First-principles data

In experiments on Co2MnSn (Fm-3m), the saturation moment per atom is 1.225 μB (polycrystal, 4.2 K, magnetisation at 70 kOe). With r2SCAN, we obtain for Co2MnSn (space group Fm-3m) (remark: the magnetic order is undecided) a net magnetization of 1.30 Bohr magnetons per atom.

With r2SCAN+rVV10, we obtain for CaCu2Sn2Te4 (space group I-4m2) a net magnetization of 0.00 Bohr magnetons per atom.

Calculations on Cs7LiPb8 (space group C2/c) with r2SCAN+rVV10 yield a net magnetization of 0.00 Bohr magnetons per atom.

Calculations on KNiO2 (space group C2/m) with r2SCAN+U yield a net magnetization of 0.00 Bohr magnetons per atom.

Calculations on Tl4Si2Te5Se (space group P2_1) with r2SCAN+rVV10 yield a net magnetization of 0.00 Bohr magnetons per atom.

With r2SCAN, we obtain for GeBrF (space group Pna21) a net magnetization of 0.00 Bohr magnetons per atom.

Calculations on cubic antiperovskite Sr3SbN with r2SCAN+rVV10 yield a net magnetization of 0.00 Bohr magnetons per atom.

With r2SCAN, we obtain for ZnAl2SnAs4 (space group I-42m) a net magnetization of 0.00 Bohr magnetons per atom.

With r2SCAN+rVV10, we obtain for CsRb2VTe4 (space group P2_12_12_1) a net magnetization of 0.00 Bohr magnetons per atom.

Calculations on Y3Te2Se (space group P-3m1) with r2SCAN yield a net magnetization of 0.00 Bohr magnetons per atom.

Experimentally, CrO2 (P42/mnm) has a saturation moment per atom of 0.677 μB (extrapolated to 0 K). With r2SCAN+rVV10, we obtain for chromium(IV) oxide (space group Pbcn) a net magnetization of 0.67 Bohr magnetons per atom.

Calculations on Bi2Sn2Te3 (space group R-3m) with r2SCAN+rVV10 yield a net magnetization of 0.00 Bohr magnetons per atom.